Computed values

With PET-MAD-S 1.6 (machine-learned potential), we obtain for monoclinic AlGaIn₄P₆ (#6) (-1.5% axial strain in the [100] direction) a volume of 24 A^3/atom.
Calculations on orthorhombic NiMnF₄ (#65) (-1.6% axial strain in the [100] direction) with PET-OMat-S (machine-learned potential) yield a volume of 12 A^3/atom.
Calculations on orthorhombic Ag₅F₃I₂ (#71) with MACE-MPA-0+D3(BJ) (machine-learned potential) yield a volume of 19 A^3/atom.
With r2SCAN+D4, we obtain for rhombohedral AlGa₄InSb₆ (#146) a volume of 30 A^3/atom.
With DFT (PBEsol), we obtain for orthorhombic PtCo₃Fe₂ (#65) a volume of 12 A^3/atom.
Calculations on trigonal Mg₃SiSe (#156) with r2SCAN meta-GGA yield a volume of 22 A^3/atom.
Calculations on ZrTiN2 (P4/mmm) with r2SCAN meta-GGA yield a volume of 11 A^3/atom.
Calculations on tetragonal CuCo₂ (#123) with DFT (PBE) yield a volume of 14 A^3/atom.
With DFT-LDA, we obtain for rhombohedral AlYO₃ (#167) a volume of 10 A^3/atom. When AlYO3 (P63/mmc) is measured, the volume is 12.34 Å³/atom (diffraction).
With DFT (PBEsol), we obtain for CuAu-ordered GaAs₀.₅Sb₀.₅ (#115) a volume of 26 A^3/atom.
With SevenNet-0 (machine-learned potential), we obtain for K2TiMoO6 (Amm2) a volume of 13 A^3/atom.
Calculations on orthorhombic ordered Sn₀.₂₅Si₀.₇₅C (#38) (+1.6% axial strain in the [100] direction) with SevenNet-l3i5 (machine-learned potential) yield a volume of 12 A^3/atom.